How well do first-principles methods describe Na2MnP5O15 (P21/m)?

Volume. Calculations give 13.04 Å³/atom with r2SCAN+U. Experiment gives 12.99 Å³/atom (diffraction).